{"compound": "hexagonal CrPCl", "space_group": "P-6m2", "method": "rev-vdW-DF2", "calculated energy gap [eV]": 0.0}
{"compound": "trigonal WMoS3Se", "space_group": "P3m1", "system": "-1% biaxial strain in the (0001) plane", "method": "SevenNet-l3i5+D3(BJ) (machine-learned potential)", "E_strain [meV atom⁻¹]": 2.873, "avg. in-plane stress (+ = tension) [GPa]": -2.602}
{"compound": "Bi2InGaO6", "space_group": "P-6m2", "system": "at 1.5 GPa", "method": "WC", "hole effective mass mh* harmonically averaged over directions [m₀]": 1.338}
{"compound": "MnFePtCo", "space_group": "P4mm", "system": "+2.4% biaxial strain in the (100) plane", "method": "GGA-PBEsol", "remark": "doubtful", "magnetization M [μB per atom]": 0.0}
{"compound": "A15 V3Ge", "method": "LDA", "DOS near EF (about ±0.2 eV) [states/eV per atom]": 1.510}
{"compound": "monoclinic Zr2TiPdSi4", "space_group": "Pm", "system": "-1.2% biaxial strain in the (001) plane", "method": "GGA-PBEsol", "DOS near EF (about ±0.2 eV) [states/eV per atom]": 0.566}
{"compound": "AlB4N5", "space_group": "R3m", "system": "-1% biaxial strain in the (10-10) plane", "method": "GGA-PBEsol", "hole effective mass mh* harmonically averaged over directions [m₀]": 0.979, "E_strain [meV atom⁻¹]": 3.716, "avg. in-plane stress (+ = tension) [GPa]": -8.595}
{"compound": "fcc iridium", "space_group": "Fm-3m", "method": "GFN1-xTB (tight binding)", "bulk elastic modulus [GPa]": 214, "observed": "bulk modulus = 365.79 GPa (298 K)"}
{"compound": "orthorhombic BaCdSi2", "space_group": "Amm2", "method": "GGA-PBEsol", "ΔHf [eV/atom]": -0.1}
{"compound": "tetragonal SrCaVO4", "space_group": "I4mm", "method": "GGA-PBEsol", "cell parameter a [Å]": 3.743, "unit-cell parameter c [Å]": 12.29, "mass density [g/cm^3]": 4.679, "average nearest-neighbor distance [Å]": 2.043}
{"compound": "CuCo2Ge2", "space_group": "Pmma", "system": "+1.6% biaxial strain in the (100) plane", "method": "GGA-PBE", "cell volume per atom [Å^3/atom]": 13}
{"compound": "tetragonal Sr2FeNiO6", "space_group": "P4/mmm", "system": "+2.25% shear strain between [001] and [100]", "method": "GGA-PBE", "average nearest-neighbor distance [Å]": 2.055, "minimum distance from Ni to its nearest neighbors [Å]": 1.927, "longest Ni bond length in the first coordination shell [Å]": 1.942}
{"compound": "rhombohedral CoNi2Al", "space_group": "R-3m", "system": "on the lattice of CoCu2Al", "method": "LDA", "DOS near EF (about ±0.2 eV) [states/eV per atom]": 1.045, "Fermi-surface average of vF [10⁵ m/s]": 2.762, "spin polarization near EF [%]": -48.06, "largest on-site spin moment [Bohr magnetons]": 1.674}
{"compound": "rhombohedral TaSi7C8", "space_group": "R3m", "system": "+2.4% uniaxial strain along [0001]", "method": "PET-MAD-S 1.6 (machine-learned potential)", "cell volume per atom [Å^3/atom]": 11}
{"compound": "AsSbS3", "system": "sheet", "method": "GGA-PBE", "remark": "doubtful", "electron affinity (EA) [eV]": 5.1}
{"compound": "In2Al3As5", "space_group": "I-4m2", "system": "+1.5% shear strain between [100] and [001]", "method": "GGA-PBE", "calculated energy gap [eV]": 1.1}
{"compound": "rock-salt barium monosulfide", "space_group": "Fm-3m", "method": "GW (G0W0 from PBE)", "calculated min. direct gap [eV]": 3.539, "observed": "smallest direct gap = 3.94 eV (NaCl structure, 2 K, at X)"}
{"compound": "rhombohedral Pb2SSe", "space_group": "R-3m", "system": "+1.5% biaxial strain in the (0001) plane", "method": "r²SCAN", "calculated min. direct gap [eV]": 0.707, "observed": "unstrained PbS0.5Se0.5 (alloy, Fm-3m): band gap = 0.33 eV (300 K)"}
{"compound": "trigonal InGaAs2", "space_group": "P3m1", "method": "LDA", "mass density [g/cm^3]": 5.598, "average nearest-neighbor distance [Å]": 2.486, "cell parameter a [Å]": 4.119, "unit-cell parameter c [Å]": 20.25, "⟨dNN⟩ (As site, 4-fold coordination) [Å]": 2.527}
{"compound": "wurtzite CdSe", "space_group": "P63mc", "method": "GGA-PBEsol", "bulk elastic modulus [GPa]": 53, "observed": "bulk modulus = 53 GPa"}
{"compound": "α-lithium aluminium oxide", "system": "-0.75% biaxial strain in the (0001) plane", "method": "PBEsol+D3(BJ)", "calculated energy gap [eV]": 6.7}
{"compound": "magnesite (MgCO3)", "space_group": "R-3c", "method": "GW (G0W0 from PBE)", "calculated energy gap [eV]": 8.3}
{"compound": "monoclinic Ti4NbN5", "space_group": "C2/m", "system": "-1% biaxial strain in the (010) plane", "method": "r²SCAN", "longest Ti bond length in the first coordination shell [Å]": 2.136, "relative change in the (010) interplanar spacing [%]": 0.747}
{"compound": "Al4TeSeS2", "space_group": "R3m", "method": "PBE+D3(BJ)", "cell volume per atom [Å^3/atom]": 24}